Compound, Space group, Case, measured, Method, Remark, Result
K2PbCuBr6, Fm-3m, -, -, PET-OMat-S (machine-learned potential), -, ΔEf -1.15 eV per atom
Mn2Ni4AuSi, R-3m, -, -, MS2, -, calculated bandgap energy 0.00 eV
Pd3P2S8, P-3m1, -, volume 22.54 Å³/atom (diffraction), PET-MAD-S 1.6+D3(BJ) (machine-learned potential), -, V/N 22.8 A^3/atom
AgCd2CCl, P4/mmm, -, -, LAK, -, orientationally averaged effective hole mass (harmonic average) 0.489 m0
ZrTaTi2Si4, Pmmm, -, -, GGA-PBE, -, density of states within about 0.4 eV of the Fermi energy 0.546 states/eV per atom
copper indium oxide, P3m1, +1% uniaxial strain along [0001], unstrained CuInO2 (R-3m): volume 13.60 Å³/atom (diffraction), GGA-PBEsol, -, V/N 13.7 A^3/atom
InBN2, Cm, -, -, GGA-PBE, -, mass density 6.141 g/cm^3; average nearest-neighbor distance 1.744 angstrom; unit cell dimension a 11.19 angstrom; cell parameter along the b axis 2.999 angstrom; c-axis lattice parameter 5.523 angstrom; β (conventional cell) 116.3 degrees
Te2SeO9, P-3m1, at 4 GPa, -, SCAN, doubtful, density of states within about 0.4 eV of the Fermi energy 0.297 states/eV per atom
PbSn3S4, R-3m, -, -, GGA-PBE, -, unit cell dimension a 4.162 angstrom; c-axis lattice parameter 40.79 angstrom; mass density 5.630 g/cm^3; average nearest-neighbor distance 2.934 angstrom; distance from lead to the closest atom in its first coordination shell 2.990 angstrom; longest Pb bond length in the first coordination shell 2.990 angstrom
FeNi2Sn3, Cmmm, -, -, GGA-PBE, -, density of states within about 0.2 eV of the Fermi energy 0.667 states/eV per atom
GdTiO3, Pm-3m, -, -, GGA-PBEsol, -, ΔEf -3.21 eV per atom
Ti2CSn MAX phase, -, +1.6% biaxial strain in the (0001) plane, -, LDA, -, density of states within about 0.2 eV of the Fermi energy 0.449 states/eV per atom; strain energy per atom 6.289 meV atom⁻¹; mean in-plane normal stress in the tension-positive convention 5.179 GPa